DFT results

Calculations on Ga5AlN6 (space group P3m1) (-3.6% biaxial strain in the (10-10) plane) with HSE06@PBE yield a calculated minimum direct energy gap of 3.458 eV. Calculations on Na3TaS4 (space group #217) with LDA (VWN) yield a calculated minimum direct energy gap of 2.068 eV. With LDA, we obtain for Sn3TiS5Se3 (space group #156) a calculated minimum direct energy gap of 0.286 eV. With HSEsol, we obtain for KCd4P3 (space group #166) (-1.5% (0001) biaxial strain) a calculated minimum direct energy gap of 0.653 eV. Calculations on YScAlInN4 (space group #8) with RPBE yield a calculated minimum direct energy gap of 1.676 eV. Calculations on quartz (SiO2) (space group #154) with vdW-DF-cx yield a calculated minimum direct energy gap of 5.976 eV. Experiment gives SiO2 (P42/mnm) an optical gap of 8.75 eV (single crystal, 290 K, optical absorption threshold). With GW (G0W0@PBE), we obtain for ordered Hf0.5Ti0.5O2 (space group #125) a calculated minimum direct energy gap of 4.778 eV. Calculations on ScGaSe2Te (space group R3m) (on the lattice of AsGaSe2Te) with optB88-vdW (remark: doubtful: the gap is so narrow that the bands may be crossed or inverted) yield a calculated minimum direct energy gap of 1.170 eV.